{"compound": "Pt₅Ni", "space_group": "Cmmm, no. 65", "method": "SevenNet-0 (machine-learned potential)", "volume [Å³/atom]": 15.0}
{"compound": "K₂TeI₄", "space_group": "I4/mmm, no. 139", "method": "HSE06", "volume [Å³/atom]": 46.5}
{"compound": "Sc₅GeSeS₄", "space_group": "C2/m, no. 12", "method": "PBEsol", "volume [Å³/atom]": 19.5}
{"compound": "TaTiV₃Cu", "space_group": "R3m, no. 160", "method": "PET-OMAD-S (machine-learned potential)", "volume [Å³/atom]": 14.1}
{"compound": "MnFe3Co2Ni4", "space_group": "Pmm2", "method": "SevenNet-0 (machine-learned potential)", "volume [Å³/atom]": 10.9}
{"compound": "LiYF4", "space_group": "I41/a", "method": "PBEsol", "volume [Å³/atom]": 11.8, "measured": "volume 11.93 Å³/atom (diffraction)"}
{"compound": "Mo2S3Te", "space_group": "Cm", "method": "HSE06+D3", "volume [Å³/atom]": 19.5}
{"compound": "orthorhombic InS", "method": "PET-MAD-S 1.6+D3(BJ) (machine-learned potential)", "volume [Å³/atom]": 23.9, "measured": "volume 23.29 Å³/atom (diffraction)"}
{"compound": "Ir4Sn3Pb", "space_group": "Imm2", "method": "PBEsol", "volume [Å³/atom]": 19.5}
{"compound": "Sr₂Mg₆Zn₃", "space_group": "P6̄2m, no. 189", "method": "PBEsol", "volume [Å³/atom]": 25.1}
{"compound": "Al2B4SbAs5", "space_group": "Cm", "method": "r2SCAN", "volume [Å³/atom]": 17.3}
{"compound": "Y2PdAuAl4", "space_group": "Amm2", "method": "r2SCAN", "volume [Å³/atom]": 19.1}